Calculations on N2 O3 Ti3 (Cmc21) with PBEsol yield a conduction-band effective mass of 1.26 m_0.
Calculations on C3 N3 Nb4 Zr2 (P3m1) (+2.4% isotropic strain within the (10-10) plane) with SevenNet-0 (machine-learned potential) yield an atomic volume of 11.9 Å3/atom.
Calculations on α-CaF2 (+1% isotropic strain within the (111) plane) with PET-MAD-S 1.6 (machine-learned potential) yield an energy difference ΔE with respect to the unstrained lattice of 0.912 meV atom⁻¹ and an average of the two in-plane principal stresses (tension taken as positive) of 1.106 GPa.
With PBEsol, we obtain for lead strontium titanium oxide (PbSrTi2O6) (Amm2) a lowest optical-branch frequency at the BZ center (negative for an imaginary mode) of 29.21 cm⁻¹, an average high-frequency dielectric constant of 6.776 and a directionally averaged long-wavelength refractive index of 2.603. Experimentally, Pb0.5Sr0.5TiO3 (alloy) has a refractive index of 2.27 (film, at 532 nm).
With PBEsol, we obtain for Zn3S2Se (Cm) an E_f of -0.75 eV atom⁻¹.
Calculations on C8 Ge1 Si7 (P3m1) (ε_[0001] = -0.75%, uniaxial) with PBE yield an average Poisson strain of 0.067 %.
Calculations on KBBF (KBe2BO3F2) (-2.25% isotropic strain within the (0001) plane) with PBE0@PBE yield a theoretical electronic band gap of 8.42 eV. Experiment gives unstrained KBe2BO3F2 (R32) an optical gap of 8.43 eV (UV absorption edge).
With SevenNet-0 (machine-learned potential), we obtain for NiCoIn (P3m1) an atomic volume of 13.9 Å3/atom.
With PET-MAD-S 1.6 (machine-learned potential), we obtain for Se3 Te1 W2 (P-3m1) (remark: doubtful: it includes the strain energy of another functional's geometry) an E_f of -0.45 eV atom⁻¹.
Calculations on a 2D sheet of Mo2 S3 Se1 (uniaxially strained by -0.75% along a shortest lattice vector) with PBEsol (remark: doubtful) yield an ionization energy of 5.57 eV.
Calculations on As3 Ga4 Sb1 (Pmm2) with PBE yield an E_f of -0.28 eV atom⁻¹.
Calculations on CrZrN2 (P4/mmm) with SevenNet-l3i5 (machine-learned potential) yield an E_f of -0.96 eV atom⁻¹.
Calculations on a 2D sheet of Mo1 Re1 S2 Se2 (-0.8% in-plane biaxial strain) with PBEsol yield a theoretical electronic band gap of 0.00 eV.
Calculations on titanium zirconium oxide (Ti3ZrO8) (Cmmm) with r2SCAN yield an atomic volume of 9.7 Å3/atom.
With GLLB-SC, we obtain for barium lead zirconium oxide (BaPbZr2O6) (P4/mmm) a conduction-band effective mass of 0.78 m_0.
With PET-OMAD-S+D3(BJ) (machine-learned potential), we obtain for As1 Ga3 P1 Sb1 (Imm2) an arithmetic mean of the Voigt and Reuss shear moduli of 35.27 GPa, a Young's modulus E in the Hill approximation of 90.19 GPa, a Hill-averaged Poisson ratio of 0.278, a calculated Vickers hardness (empirical relation) of 5.326 GPa, an isotropic aggregate V_P of 4.657 km/s and a polycrystalline transverse sound velocity of 2.581 km/s.
Calculations on Br1 F3 (Cmc21) (ε_[001] = +2%, uniaxial) with r2SCAN+D3(BJ) yield a hole effective mass (harmonic mean over directions) of 1.850 m_0, an energy difference ΔE with respect to the unstrained lattice of 0.374 meV atom⁻¹ and a uniaxial tensile stress (negative in compression) of 0.482 GPa.
With vdW-DF-cx, we obtain for Au2P3 (C2/m) (+0.8% uniaxial strain along [010]) an atomic volume of 18.9 Å3/atom. Measurements on unstrained Au2P3 (C2/m) find a volume of 18.77 Å³/atom (diffraction).
With PET-OMat-S (machine-learned potential), we obtain for In2GaSb3 (Pm) (-1.5% uniaxial strain along [001]) an energy difference ΔE with respect to the unstrained lattice of 1.559 meV atom⁻¹ and a uniaxial tensile stress (negative in compression) of -0.965 GPa.
Calculations on magnesium titanium oxide (MgTiO3) (Cm) with r2SCAN+rVV10 (remark: doubtful: it includes the strain energy of another functional's geometry) yield an E_f of -3.21 eV atom⁻¹. Experiment gives MgTiO3 (trigonal, R-3) a formation enthalpy of -1572.6 kJ/mol (298 K).
With PET-OMAD-S (machine-learned potential), we obtain for platinum titanium silicide (Pt2TiSi) (Pmc21) an atomic volume of 14.9 Å3/atom.
With PBEsol, we obtain for InGaAsSb (Pmm2) a lowest optical-branch frequency at the BZ center (negative for an imaginary mode) of 47.02 cm⁻¹.
With PBEsol, we obtain for indium gallium aluminum phosphide (In2GaAl2P5) (Cm) (+2.25% isotropic strain within the (100) plane) a theoretical smallest valence-to-conduction band gap at the same k-point of 1.345 eV.
Calculations on MnMgSe2 (R3m) with PBEsol (remark: not the ground state) yield a conduction-band effective mass of 3.04 m_0.
With r2SCAN, we obtain for hafnium titanium niobium nitride (HfTiNbN3) (P-3m1) (uniaxial ε_[0001] = +3%, ε_⊥ = 0) an average distance from each atom to its closest neighbor of 2.200 Å, a shortest N nearest-neighbour distance of 2.128 Å and a maximum first-shell N–neighbour separation r_max of 2.262 Å.
Calculations on the Na-Y-Pd compound NaYPd10 (P6/mmm) (uniaxial ε_[0001] = +1.6%, ε_⊥ = 0) with PBEsol yield an average distance from each atom to its closest neighbor of 2.701 Å, a shortest Na nearest-neighbour distance of 3.009 Å and a maximum first-shell Na–neighbour separation r_max of 3.009 Å.
Calculations on Ge1 Si3 (Pmn21) (+1.5% equibiaxial strain in (001), other strain components zero) with PBEsol yield a lowest optical-branch frequency at the BZ center (negative for an imaginary mode) of 98.44 cm⁻¹.
Calculations on rutile NbO2 (P42/mnm) with PET-OMat-S (machine-learned potential) (remark: without LO-TO splitting) yield a maximum zone-center phonon frequency (no LO-TO splitting) of 672 cm⁻¹.
With revPBE+D3(BJ), we obtain for Ge2 N2 O1 (Cmc21) (-3% isotropic strain within the (010) plane) a theoretical smallest valence-to-conduction band gap at the same k-point of 3.316 eV.
With PBE, we obtain for Ba3HfTi2O9 (Amm2) (+1% uniaxial strain along [001]) (remark: doubtful) a hole effective mass (harmonic mean over directions) of 1.604 m_0.
With PBEsol, we obtain for Pb2HfZrO6 (P4/mmm) a lowest optical-branch frequency at the BZ center (negative for an imaginary mode) of -127.6 cm⁻¹, an average high-frequency dielectric constant of 6.867, a directionally averaged long-wavelength refractive index of 2.620 and a Δn (n_e − n_o) of -0.001.
Calculations on α-SnO (P4/nmm) (-1.2% biaxial strain in the (001) plane) with PBE+D3(BJ) yield a strain along the (001) plane normal of 0.681 %.